Calculated properties

Q: What does GGA-PBEsol give for Hf2WMoSi4 (Pmm2, No. 25)?
A: The formation energy from the elements is -0.35 eV atom⁻¹.

Task: estimate the MACE-MPA-0+D3(BJ) (machine-learned potential) result for a sheet of ScSbSe2Te (two layers, turned 180°, Te over Se).
Answer: binding energy per unit area between the two layers 0.256 J/m2

Task: estimate the MACE-MPA-0 (machine-learned potential) result for cubic perovskite barium tin oxide.
Answer: mean atomic volume 14.6 A^3/atom
Experimentally, it has a volume of 13.87 Å³/atom (diffraction).

Task: estimate the r²SCAN result for a sheet of NbOS (two layers, turned 180°, O over Nb).
Answer: density of states N(E) averaged over approximately EF ± 0.2 eV 1.169 states/eV per atom

Task: estimate the GGA-PBE result for Nb2AsP (Imm2, No. 44).
Answer: density of states N(E) averaged over approximately EF ± 0.4 eV 0.300 states/eV per atom

Q: What does PET-OMat-S (machine-learned potential) give for NbVW2Ge4Si4 (Pmma, No. 51) (2 + 2 superlattice)?
A: The VRH shear modulus G is 126.4 GPa, the polycrystalline Young's modulus (Hill) is 303.7 GPa, the Poisson's ratio (Voigt–Reuss–Hill average) is 0.201, the polycrystalline longitudinal sound velocity is 6.256 km/s, the vt (polycrystal) is 3.826 km/s and the Debye temperature from elastic constants is 514.0 K.

Task: estimate the DFT-LDA result for SnGeTe2 (Cm, No. 8).
Answer: mean atomic volume 28.4 A^3/atom

Task: estimate the GGA-PBE result for MnFeCo6 (Pmm2, No. 25) (2 + 2 superlattice) (remark: doubtful).
Answer: volumetric mass density 8.861 g/cm3, average nearest-neighbor distance 2.469 Å, lattice parameter along the a axis 2.490 Å, b 4.028 Å, unit cell dimension c 17.35 Å and Fe–neighbour distance averaged over the 12 closest atoms 2.495 Å